Within DFT-PBEsol, SrIn5(100) surface [Cmmm] (9.4 Å slab) is found to have a density of electronic states g(E) within roughly 0.2 eV on either side of the Fermi level of 0.567 states/eV per atom.

ScAlTa2O8 [Cmmm] was studied in DFT-PBEsol, where its ΔH_f equals -3.1 eV atom⁻¹.

Mg2MnSe3(100) surface [Imm2] (6.3 Å slab) was studied in optPBE-vdW (remark: not the ground state), where its theoretical electronic band gap equals 0.9 eV.

Within rVV10, a two-dimensional structure of GeS [P3m1] (layer count 1) is found to have a theoretical direct band gap of 2.681 eV. In experiments on bulk GeS (Pnma), the smallest direct gap is 1.6 eV (single crystal, room-temperature absorption).

The (001) surface of CaRhP [P213] (6.1 Å film) was studied in DFT-HSE06, where its theoretical electronic band gap equals 0.0 eV.

Within DFT-PBEsol, Zr2Pt12CuAg [I4/mmm] is found to have a theoretical electronic band gap of 0.0 eV.

Within DFT-r2SCAN, MnFeCo3Ni2Pd [P-1] is found to have a volume of 12 Å³ per atom.

Within DFT-PBEsol, Ag substituting for Ta in TaPd2 [Immm] (1 in 9) is found to have an energy of substitution of 1.4 eV.

Within DFT-r2SCAN, Sn substituting for Ga (4-fold site) in Sr2Rh4ZnGa3 [C222] (1 in 9) is found to have an energy of substitution of 0.1 eV.

A neutral Al_Zr center (next to 8 In and 4 Zr) in Zr3In2Al [P4/mmm] (24-atom supercell, referenced to the pure elements) was studied in DFT-HSE06 (remark: doubtful: it includes the strain energy of another functional's geometry), where its formation energy equals 0.6 eV.

Within DFT-r2SCAN, a neutral V vacancy (site 1 of 3) in V5Mn6Al [Immm] (24-atom cell, from the pure elements) (remark: doubtful) is found to have a formation energy of 2.8 eV.

Within r2SCAN+rVV10, a W_Al center in L21 Co2FeAl (1 out of 8) is found to have a density of electronic states g(E) within roughly 0.4 eV on either side of the Fermi level of 0.223 states/eV per atom, a degree of spin polarisation around E_F of 57.76 %, a total magnetic moment per cell of 43 μB and a largest on-site spin moment of 3.024 μB.

A neutral Pt vacancy (14-fold site) in Pt3Ni4Ge4 [P3m1] (33-atom cell, from the pure elements) was studied in SevenNet-l3i5 (machine-learned potential), where its formation energy equals 1.1 eV.

Within r2SCAN+rVV10, a two-dimensional structure of MgGeF4 [P1] (layer count 1) is found to have an EA of 1.5 eV.

Within DFT-PBEsol, Sr2Sn(001) surface [Pnma] (5.0 Å slab) is found to have a surface energy γ of 0.5 J m-2.

Within DFT-HSE06, Y2RuCo(110) surface [Fm-3m] (9.4 Å slab) is found to have a density of electronic states g(E) within roughly 0.2 eV on either side of the Fermi level of 0.521 states/eV per atom, a degree of spin polarisation around E_F of -16.75 % and a largest on-site spin moment of 1.825 μB.

Within DFT-HSE06, a neutral Te-on-Au antisite defect in BaLaAuTe₃ [Cmcm, no. 63] (36-atom supercell, elemental reference states) (remark: doubtful: it includes the strain energy of another functional's geometry) is found to have a formation energy of 1.9 eV.

Within DFT-r2SCAN, Fe13Co2Ir [P4/mmm] is found to have an elastic stiffness coefficient c13 of 154.5 GPa, an elastic stiffness coefficient c33 of 276.8 GPa, an elastic stiffness coefficient c44 of 118.9 GPa, a largest on-site spin moment of 2.888 μB, a mixing energy relative to Fe13Ir3 and Fe13Co3 in the P4/mmm structure of 1.854 meV/atom and a Poisson's ratio (Voigt–Reuss–Hill average) of 0.299.

Within r2SCAN+rVV10, ordered Al0.5In1.5B2Sb3As [Cm] is found to have a ΔH_f of 0.2 eV atom⁻¹.

TiNb3Ga2 [Cmmm] was studied in DFT-HSE06, where its density of electronic states g(E) within roughly 0.2 eV on either side of the Fermi level equals 0.574 states/eV per atom.

Sr2HfPbO6 [P2_1/c] was studied in HISS, where its theoretical direct band gap equals 5.147 eV.

Within DFT (LDA), an Ir_Te center in β-TeO3 (1 out of 8) is found to have a theoretical energy separation between the highest filled and lowest empty states of 0.000 eV.

A sheet of Co2AsTe2 [P63/mmc] (1 layer) was studied in HSE06+D3(BJ), where its density of electronic states g(E) within roughly 0.2 eV on either side of the Fermi level equals 0.159 states/eV per atom.

A P_Sb center in Ba2MgSbO6 [Fm-3m] (1 out of 4) was studied in vdW-DF-cx (remark: doubtful: the average over energy may be far from the value at the Fermi level itself, and can even change the other way), where its density of electronic states g(E) within roughly 0.4 eV on either side of the Fermi level equals 0.551 states/eV per atom.

AgZnPS2O2 [C2] was studied in WC, where its v_L (polycrystal) equals 4.018 km s⁻¹, its speed of sound (shear waves, polycrystal) equals 1.859 km s⁻¹ and its elastic Debye temperature θ_D equals 240.4 K.

Within DFT-PBEsol, a Pt_Co center in SrCo2Al9 [P6/mmm] (1 out of 4) is found to have an energy of substitution of -0.5 eV.

Within DFT-r2SCAN, a neutral N_i center in TaVN [P3m1] (simulation box of 27 atoms) is found to have a density of electronic states g(E) within roughly 0.4 eV on either side of the Fermi level of 0.554 states/eV per atom.

A sheet of In2Ga2S3Se was studied in DFT-r2SCAN (remark: doubtful), where its valence band maximum below the vacuum level equals 6.5 eV.

Within HISS, Sc2C(11-20) surface [R-3m] (13.2 Å slab) (remark: doubtful: it includes the strain energy of another functional's geometry) is found to have a surface energy γ of 2.1 J m-2.

Hf5NbIn2 [I4/mmm] was studied in DFT-PBEsol, where its density of electronic states g(E) within roughly 0.2 eV on either side of the Fermi level equals 0.899 states/eV per atom.

Sc5Bi4Te [I4/m] was studied in PET-MAD-S 1.6 (machine-learned potential), where its volume equals 27 Å³ per atom.

A neutral Sn_Ga center in Mg3GaSn4 [Pmmm] (32-atom supercell, referenced to the pure elements) was studied in MACE-MPA-0 (machine-learned potential), where its formation energy equals 0.2 eV.